Within SOGGA, Na substituting for Ca (site 1 of 2) in Ca8AuBi5 [I-4] (6.25% Na) is found to have a calculated widest gap near the Fermi level of 0.398 eV and a calculated gap between filled and empty levels of 0.000 eV.
Within PBEsol, CuCaF5 [C2/c, No. 15] (remark: not the ground state) is found to have a calculated widest gap near the Fermi level of 5.514 eV and a calculated gap between filled and empty levels of 0.000 eV.
Within LDA, a neutral In vacancy (site 6 of 7) in In7GaSe7S [Pm] (32-atom cell) is found to have a calculated widest gap near the Fermi level of 0.546 eV and a calculated gap between filled and empty levels of 0.000 eV.
As measured, Sb2SSe2 (alloy, Pnma) has a band gap of 1.25 eV (nanostructure, optical absorption). Sb2SSe2 [R3m, No. 160] was studied in HSE06+D3(BJ), where its calculated widest gap near the Fermi level equals 0.515 eV and its calculated gap between filled and empty levels equals 0.515 eV.
Within HSE06, a neutral Ca monovacancy in Mn2CaNAs [Cmcm, No. 63] (30 atoms per supercell) is found to have a calculated widest gap near the Fermi level of 1.281 eV and a calculated gap between filled and empty levels of 0.000 eV.
When undoped SiC (8H, P63mc) is measured, the band gap is 2.86 eV (indirect, exciton gap). Substitutional Mn on the Si site (site 2 of 4) in 8H-SiC [P63mc, No. 186] (doped with 3.12% manganese) was studied in HSE06, where its calculated widest gap near the Fermi level equals 0.393 eV, its calculated gap between filled and empty levels equals 0.000 eV, its net spin moment of the cell equals 3 μB and its largest spin moment on one atom equals 3.438 μB.
Within HSE06, a neutral Cl-on-Tl antisite defect in TlO3Cl [R3m, No. 160] (35 atoms per supercell) is found to have a calculated widest gap near the Fermi level of 4.547 eV, a calculated gap between filled and empty levels of 0.000 eV, a net spin moment of the cell of 2 μB and a largest spin moment on one atom of 0.592 μB.
When VYO4 (zircon, I41/amd) is measured, the band gap is 3.8 eV (single crystal, optical absorption and reflectance). scheelite-type VYO4 [I41/a, No. 88] was studied in HSE06, where its calculated widest gap near the Fermi level equals 4.370 eV and its calculated gap between filled and empty levels equals 4.370 eV.
Substitutional S on the Te site in CdCu2GeSe3Te [Cm, No. 8] (sublattice concentration 1/4) was studied in HSE06, where its calculated widest gap near the Fermi level equals 0.791 eV and its calculated gap between filled and empty levels equals 0.791 eV.
A neutral Se-on-Te antisite defect (site 2 of 3) in Zn6S2SeTe3 [Cm, No. 8] (36 atoms per supercell) was studied in r2SCAN, where its calculated widest gap near the Fermi level equals 1.141 eV and its calculated gap between filled and empty levels equals 1.141 eV.
A neutral Se monovacancy (site 2 of 3) in a sheet of MoWSSe3 (36 atoms per supercell) was studied in HSE06, where its calculated widest gap near the Fermi level equals 1.600 eV and its calculated gap between filled and empty levels equals 1.600 eV.
Within rVV10, Se substituting for I (site 2 of 2) in SrI2 [R-3m] (1 in 16) is found to have a calculated widest gap near the Fermi level of 2.918 eV and a calculated gap between filled and empty levels of 0.325 eV.
Within DD-r²SCANH, substitutional Te on the Cl site in Rb2GeCl4Br2 [I4/mmm, No. 139] (sublattice concentration 1/16) is found to have a calculated widest gap near the Fermi level of 2.860 eV, a calculated gap between filled and empty levels of 2.860 eV, a net spin moment of the cell of 1 μB and a largest spin moment on one atom of 0.633 μB.
S substituting for Br (next to 6 K) in CsK2Br3 [P-3m1] (1 in 12) was studied in HISS (remark: doubtful), where its calculated widest gap near the Fermi level equals 2.795 eV.
Within r2SCAN, Al2CaBa2P4 [P-1, No. 2] is found to have a calculated widest gap near the Fermi level of 0.728 eV and a calculated gap between filled and empty levels of 0.728 eV.
Within HSE06, substitutional Ba on the Rb site in AlRbCs2Cl6 [Fm-3m, No. 225] (sublattice concentration 1/4) is found to have a calculated widest gap near the Fermi level of 5.711 eV and a calculated gap between filled and empty levels of 0.000 eV.
Within DD-PBE0, Zn2CdMg2Se5 [I-4m2, No. 119] is found to have a calculated widest gap near the Fermi level of 2.623 eV and a calculated gap between filled and empty levels of 2.623 eV.
Within HSE06, substitutional Al on the Ga site (site 3 of 3) in a sheet of Ga3InSe4 (sublattice concentration 1/12) is found to have a calculated widest gap near the Fermi level of 2.614 eV and a calculated gap between filled and empty levels of 2.614 eV.
Substitutional Sb on the Se site (site 1 of 3) in SeS [P1, No. 1] (sublattice concentration 1/12) was studied in HSE06+D3(BJ) (remark: doubtful: a missing or small moment may come from starting with too little spin, or none), where its calculated widest gap near the Fermi level equals 1.362 eV, its calculated gap between filled and empty levels equals 0.000 eV, its net spin moment of the cell equals 0.000 μB and its largest spin moment on one atom equals 0.000 μB.
A neutral P monovacancy in In4PAs2Sb [P-4m2, No. 115] (32 atoms per supercell) was studied in HSE06, where its calculated widest gap near the Fermi level equals 0.355 eV and its calculated gap between filled and empty levels equals 0.000 eV.
In4Se3S [P-3m1, No. 164] was studied in HSE06+D3(BJ), where its calculated widest gap near the Fermi level equals 1.301 eV and its calculated gap between filled and empty levels equals 1.301 eV.
Within HSEsol, Zn5MgO6 [C2/m, No. 12] is found to have a calculated widest gap near the Fermi level of 3.044 eV and a calculated gap between filled and empty levels of 3.044 eV.
Substitutional Sc on the Y site in beta-Y2Si2O7 (doped with 10% scandium) was studied in r2SCAN, where its calculated widest gap near the Fermi level equals 5.376 eV and its calculated gap between filled and empty levels equals 5.376 eV.
Within DD-RSH-CAM, InCaCl3 [Cmcm, No. 63] is found to have a calculated widest gap near the Fermi level of 5.299 eV and a calculated gap between filled and empty levels of 5.299 eV.